Simulation summary

formula	symmetry	case	functional	remark	result	lab value
trigonal CdMg2Bi2	P-3m1	-	HSE06	-	theoretical band gap 0.00 eV	-
LiPd4Au2Cd	Pmmm	-	PET-OMat-S (machine-learned potential)	-	volume 16.2 Å³/atom	-
rhombohedral HfSi5C6	R3	-	PET-OMAD-S (machine-learned potential)	-	elastic constant C44 124.2 GPa; Poisson's ratio (Hill average) 0.240; longitudinal speed of sound in a polycrystal 8.575 km/s; transverse speed of sound in a polycrystal 5.013 km/s; elastic Debye temperature 741.0 K	-
hexagonal Sn	P63/mmc	-	PET-MAD-S 1.6 (machine-learned potential)	without LO-TO splitting	top optical phonon 183 cm-1	Sn (β-Sn, I41/amd): highest zone-centre phonon = 132.5 cm⁻¹ (Γ5 mode, neutron scattering)
orthorhombic CoAu2O4	Pnma	-	PBE+U	-	net moment 0.43 μB/atom	-
tetragonal SnGePb6	P-42m	-	PBEsol	-	volume 39.0 Å³/atom	-
tetragonal RuNiGe2	P4/mmm	-	SevenNet-l3i5 (machine-learned potential)	-	volume 13.3 Å³/atom	-
orthorhombic SiSe2	Ibam	-	PBE+D3(BJ)	-	energy of formation -0.38 eV/atom	formation enthalpy = -180 kJ/mol (298 K, thermochemical tables)
orthorhombic ZnBi2O6	Pmn21	-1.2% uniaxial deformation along [010]	PBE	-	energy relative to the unstrained cell 0.510 meV/atom; uniaxial stress, positive in tension -0.899 GPa	-
cubic Ag3Sn	Pm-3m	-	PBE	-	lowest optical phonon at the zone centre (negative if imaginary) 79.16 cm⁻¹	-
orthorhombic Sc3RuC4	Immm	-	PBE	-	energy of formation -0.54 eV/atom	-
orthorhombic ScCa2TaO6	Pmm2	at the lattice parameters of ScPb2TaO6	PBEsol	doubtful	hole mass (harmonic mean over directions) 1.554 m_e	-